Calculated properties

With r2SCAN, we obtain for VFe₄AlSi₂(112̄0) in R3̄m (3.9 Å film) (remark: doubtful) a mean distance to the nearest neighbour of 2.394 Å, a distance between the film's outermost nuclei of 3.310 Å and a shortest distance between two atoms of 2.378 Å.

Calculations on ordered MgCo₂As₀.₅P₁.₅ in Amm2 with HSE06 yield a volume of 12.8 Å³ per atom.

Calculations on In incorporated on the Pt sublattice in FeSi-type PtAl (1 in 16) with r2SCAN yield a substitution energy of 2.89 eV.

Calculations on a two-dimensional crystal of Pd₅SnTe₂ with r2SCAN+D3(BJ) yield a density of states within about 0.4 eV of the Fermi level of 0.416 states/eV per atom.

Calculations on RbLiSnBr₃Cl₃ in P1 with r2SCAN yield an energy of mixing from RbLiSnCl6 and RbLiSnBr6 in the P312 structure of -0.544 meV/atom.

Calculations on Si incorporated on the P sublattice in ADP (H₆PNO₄) in I4̄2d (1 in 4) with rSCAN (remark: doubtful: the cell's symmetry or starting geometry may have kept it from a lower structure) yield a largest spin moment on one atom of 0.208 μB.

Calculations on silver thiophosphate in Pmn2₁ with M08-SO yield a calculated widest gap near the Fermi level of 4.402 eV and a calculated gap between filled and empty levels of 4.402 eV. In experiments on it, the band gap is 2.43 eV (powder, diffuse reflectance).

Calculations on Cu incorporated on the Zr sublattice (4-fold site) in Zr₃GeO₈ in I4̄2m (1 in 12) with r2SCAN+rVV10 yield a net spin moment of the cell of 1 μB and a largest spin moment on one atom of 0.662 μB.

With SG4, we obtain for ordered WAl₀.₅Ga₀.₅Se₄ in Cm a volume of 20.7 Å³ per atom.

With r2SCAN+D3(BJ), we obtain for W3ZrS6Te2 in Imm2 an energy of formation of -0.87 eV per atom.

With PBEsol, we obtain for a slab cut parallel to the (001) plane of ScZrBi (about 8 Å thick (on the ordered crystal's own axes), with Li for the outermost Sc) a calculated band gap of 0.00 eV.

With SG4, we obtain for LaNb₂Al₄(100) in I4/mmm (14.0 Å film) (remark: doubtful: it includes the strain energy of another functional's geometry) a surface energy of 1.79 J/m².

With HSE06, we obtain for HfGeN₂O(010) in Cc (9.3 Å film) (remark: doubtful: the cells may differ in a second way, such as a distortion that only some of them made, so their differences needn't come from the stated change) a calculated smallest direct gap of 2.708 eV.

Calculations on Hf₂Pd₃In in P3̄m1 with HSE06 yield a density of states within about 0.4 eV of the Fermi level of 0.464 states/eV per atom.

Calculations on RbMgBiCl₆ in P312 with r2SCAN yield a lattice constant a of 6.818 Å and a lattice constant c of 7.203 Å.

Calculations on a neutral Ca monovacancy (8-fold site) in Ca₅Ga₂Al in Fmmm (32-atom cell) with HISS yield a density of states within about 0.4 eV of the Fermi level of 0.536 states/eV per atom.